rh-In2O3
functional: r2SCAN+U
lattice thermal conductivity along a at 300 K by the Boltzmann equation in r2SCAN+U: 16.02 W/(m K)
lattice thermal conductivity along b at 300 K by the Boltzmann equation in r2SCAN+U: 16.02 W/(m K)
lattice thermal conductivity along c at 300 K by the Boltzmann equation in r2SCAN+U: 16.02 W/(m K)
lattice thermal conductivity in its best direction at 300 K by the Boltzmann equation in r2SCAN+U: 16.02 W/(m K)
free path beyond which half of the heat is carried at 300 K by the Boltzmann equation in r2SCAN+U: 113.5 nm
mean lattice thermal conductivity with one isotope of each element at 300 K by the Boltzmann equation in r2SCAN+U: 16.03 W/(m K)
experimental value: In2O3 (Ia-3): thermal conductivity = 15 W/(m K) (single crystal, 300 K); In2O3 (cubic, Ia-3): thermal conductivity = 13.09 W/(m K) (single crystal, 298 K)

Mg3ZnO4 [Pmn21], (210) surface
functional: r2SCAN+rVV10
surface energy: 1.53 J/m2

YPt7Ge2 [I4/mmm, no. 139]
functional: r²SCAN
density: 15.78 g/cm³
energy above competing phases: 10 meV/atom
cohesive energy: 5.87 eV/atom
states at Fermi level: 0.28 per eV per atom

Mg2Pd2Ga [Immm, no. 71]
functional: r²SCAN
root-mean-square Fermi velocity: 9.46 10⁵ m/s
plasma frequency along a: 8.50 eV
plasma frequency along b: 4.82 eV
plasma frequency along c: 6.30 eV

MgGa2SnN4 [I-42m, no. 121]
functional: a thermal average over PBEsol's bands (fitted to HSE06's, with spin-orbit coupling)
holes' conductivity mass on HSE06's bands: 1.257 mₑ

La3CuSnSe7 [P63]
functional: Boltzmann equation in r2SCAN+rVV10
share of the lattice thermal conductivity that is tunnelling between modes at 300 K by the Boltzmann equation in r2SCAN: 13.37 %
ratio of the best direction's lattice thermal conductivity to the worst's at 300 K by the Boltzmann equation in r2SCAN: 1.14
lattice thermal conductivity in its worst direction at 300 K by the Boltzmann equation in r2SCAN: 1.18 W/(m K)
mean width of the phonons, as a share of their frequency, at 300 K by the Boltzmann equation in r2SCAN: 1.86 %
mean lattice thermal conductivity at 300 K by the Boltzmann equation in r2SCAN: 1.23 W/(m K)

Ti3Mn [Fm-3m], (311) surface
functional: r²SCAN
work function: 3.48 eV

GaNbI8 [C2/m, no. 12]
functional: r2SCAN+U
density: 4.48 g/cm³
energy above competing phases: -4 meV/atom

Ca2AlNbO6 [P2_1/c, no. 14]
functional: r²SCAN
energy of formation: -3.29 eV/atom

CaCd4Te5 [I-4m2], temperature: 300
functional: HSE
lattice thermal conductivity along c at 300 K by the Boltzmann equation in HSE06: 1.41 W/(m K)

Ti3Sn2O10 [P1]
functional: at 0 K, r2SCAN
largest clamped Pockels coefficient r: 30.93 pm/V
clamped n³r in the best direction: 385.0 pm/V
largest clamped n³r over the permittivity along the field: 5.79 pm/V

Na3Rh4Ga4 [I-43m]
functional: r²SCAN
net moment: 0.00 μB/atom

Ba3Sc2O5Cl2 [I4/mmm, no. 139]
functional: HSE06+D3
calculated least direct gap: 5.44 eV
density: 5.17 g/cm³
energy above competing phases: -19 meV/atom

DyPaO4 [P4/mmm, no. 123]
functional: HSE
remark: 4f levels left out
calculated band gap: 4.04 eV

Ti3Nb2B6 [Cmmm, no. 65]
functional: r²SCAN
width of the hyperbolic range of photon energy: 0.00 eV
chroma C*: 1
lightness L*: 74.9
redness a*: -1
yellowness b*: 1
least plasma energy over polarisations: 3.07 eV

KLiZnS2 [I-4m2, no. 119], (103) facet
functional: r2SCAN+rVV10
surface energy: 0.51 J/m2

Zn2GaO2N [Cmc21]
functional: r²SCAN
density: 5.83 g/cm³
energy above competing phases: 18 meV/atom
cohesive energy: 4.01 eV/atom

Fe3Ir [Fm-3m, no. 225]
functional: r²SCAN
shear modulus: 95 GPa
Young's modulus: 249 GPa

Li2CoIn8 [P4/mmm]
functional: r²SCAN
root-mean-square Fermi velocity: 7.19 10⁵ m/s
plasma frequency along a: 5.08 eV
plasma frequency along b: 5.08 eV
plasma frequency along c: 3.67 eV

GeSi2Se6 [C2/c]
functional: AMSET without the carriers' screening of phonons (r2SCAN's bands fitted to HSE06's, with spin-orbit coupling)
mobility of holes at 600 K by AMSET: 4 cm²/(V s)
peak power factor with holes at 600 K by AMSET: 3.9 μW/(cm K²)
Seebeck coefficient with 10¹⁹ holes per cm³ at 600 K by AMSET: 468 μV/K
peak figure of merit with holes at 600 K for an assumed lattice: 0.22
mobility of holes at 600 K by AMSET along the second-best axis: 5 cm²/(V s)
rate at which polar phonons scatter holes in the pure crystal at 600 K: 206.6 per ps

Ag3SbS4 [Pmn21]
functional: a photodiode's simulation (drift-diffusion, with HSE06's gap and carriers and r2SCAN's spectrum)
photodiode bandwidth: 3.93 GHz
bandwidth-efficiency product: 3.28 GHz
saturation current density: 617.6 A/cm²
quantum efficiency at 980 nm: 83 %

Co2V2O7 [P2_1/c, no. 14]
functional: r2SCAN+U
net moment: 0.00 μB/atom

Ba3SrMg2Si4O14 [Cm, no. 8]
functional: r²SCAN
shear modulus: 45 GPa
Young's modulus: 115 GPa

Ni3RhSi4 [P2_1/m, no. 11], (001) facet, non-spin-polarized
functional: r²SCAN
work function: 4.53 eV